Crystal	Space group	Theory	Result	experiment
Li$_2$BaP$_2$	I4/mmm, No. 139	a calculation of masses (PBEsol's bands fitted to HSE06's, with spin-orbit coupling)	assured complexity factor of the holes in HSE06 6.1; assured density-of-states mass of the holes in HSE06 1.86 mₑ	-
KSrBiBr$_2$	P4/nmm, No. 129	r2SCAN	least plasma energy over polarisations 0.01 eV; share of sunlight that a flat surface absorbs 47 %; plasmonic quality −ε1/ε2 at 1064 nm 6.63; reflectance at 1064 nm 69 %; contrast of the reflectance between polarisations at 1064 nm 77 points	-
TlCl	Pm$\bar{3}$m, No. 221	optB86b-vdW	net magnetic moment 0.00 μB/atom	-
ScHfI6	R-3	r2SCAN+rVV10	spin polarisation of the current, negative for the minority spin 0.0 %; root-mean-square Fermi velocity 5.50 10⁵ m/s; lowest plasma frequency of any direction 0.23 eV; resistivity times mean free path 92.6 10⁻¹⁶ Ω m²; resistivity times mean free path, along the best axis 31.3 10⁻¹⁶ Ω m²; highest plasma frequency 2.94 eV	-
Rb$_2$LuInF$_6$	I4/m, No. 87	r2SCAN+rVV10	volume 19.5 Å³/atom	-
SrHg$_2$	P6/mmm, No. 191	r2SCAN, from the optical spectrum	plasma energy of the free electrons 4.63 eV	-
rock-salt CoO	-	r2SCAN+U	volume 9.7 Å³/atom	volume 9.71 Å³/atom (diffraction)
OsGa2Ge	P42/mnm	r2SCAN	density 9.34 g/cm³; cohesive energy 4.45 eV/atom; states at Fermi level 0.399 per eV per atom	-
V$_3$RhH	P4$_2$/mmc, No. 131	LDA	lowest optical vibration at Γ 123 cm⁻¹; highest vibration at Γ, without the longitudinal shift 1752 cm⁻¹; frequency of H in step with its own copies 1440 cm⁻¹	-
KHgAsO4	Fdd2	DD-r2SCANH with spin-orbit coupling	calculated band gap 3.39 eV	-
Hf3Zr3CoTe2	P-62m	r2SCAN+rVV10	volume 20.5 Å³/atom	-
K3TlF4	R3m	r2SCAN	volume 19.6 Å³/atom	-
NaCdAs	Pca2$_1$, No. 29	r2SCAN	density 4.52 g/cm³; energy above competing phases 61 meV/atom	-
Li2PtGa	P42/mmc	r2SCAN	density 8.45 g/cm³; cohesive energy 3.60 eV/atom; states at Fermi level 0.274 per eV per atom	-
Hf$_2$PS	P$\bar{6}$m2, No. 187	PBEsol	formation energy -1.43 eV/atom	-
AgNO$_3$	R3c, No. 161	DD-RSH-CAM with spin-orbit coupling	calculated excess of the least direct gap over the band gap by DD-RSH-CAM 0.19 eV	-
MgPd$_6$SnB	F$\bar{4}$3m, No. 216	r2SCAN	formation energy -0.53 eV/atom	-
Zr$_3$InB	Pm$\bar{3}$m, No. 221	r2SCAN	volume 20.2 Å³/atom	-
NaIO$_2$F$_2$	Cmcm, No. 63	r2SCAN	electronic permittivity by r2SCAN 2.60	-
LiBa4B3N6	Im-3m	r2SCAN	calculated least direct gap 2.98 eV	-
Y$_3$Sc$_2$Ge$_3$	Cm, No. 8	r2SCAN	root-mean-square Fermi velocity 1.98 10⁵ m/s	-
TbPd₂P₂	I4/mmm	PBEsol, harmonic	lowest optical phonon at Γ (negative if imaginary) by PBEsol 67 cm⁻¹; highest phonon at Γ without the LO shift by PBEsol 469 cm⁻¹; lowest phonon among the waves that double the cell (negative if imaginary) by PBEsol 45 cm⁻¹; most imaginary phonon (negative, or 0 if there is none) by PBEsol 0 cm⁻¹; top of the phonon spectrum by PBEsol 469 cm⁻¹; mean phonon frequency by PBEsol 177 cm⁻¹	-
ZrNbN2	R-3m	r2SCAN	net magnetic moment 0.00 μB/atom	-
antiperovskite Sr3SbN	Pm-3m	r2SCAN	electronic permittivity 8.19	-
Rb$_2$BiInBr$_6$	I4/m, No. 87	r2SCAN+rVV10, averaged at 300 K	mean hole mass 0.17 mₑ	-
PbBiO$_2$I	I4mm, No. 107	r2SCAN, of the electrons alone, at long wavelengths	refractive index 2.544; birefringence 0.172	-
Ca$_6$Y$_2$NiPt	Amm2, No. 38	r2SCAN	density 3.27 g/cm³; cohesive energy 3.43 eV/atom	-
Pb$_5$Ta$_4$O$_{15}$	C2, No. 5	HSE06	calculated least direct gap 4.27 eV; calculated band gap with spin-orbit coupling 4.00 eV; density 9.93 g/cm³; energy above competing phases 49 meV/atom	-
ordered Na$_{0.5}$Li$_{0.5}$N$_3$	P$\bar{4}$, No. 81	r2SCAN	calculated band gap 4.53 eV	-
ordered In$_2$Ge$_{0.5}$Si$_{0.5}$S$_2$	P$\bar{3}$m1, No. 164	HSE06	volume 27.7 Å³/atom	-
ReAlSi	C2, No. 5	r2SCAN+rVV10	volume 13.4 Å³/atom	-
TlAuO$_2$	Cmcm, No. 63	r2SCAN	mean electron effective mass 1.35 m_e	-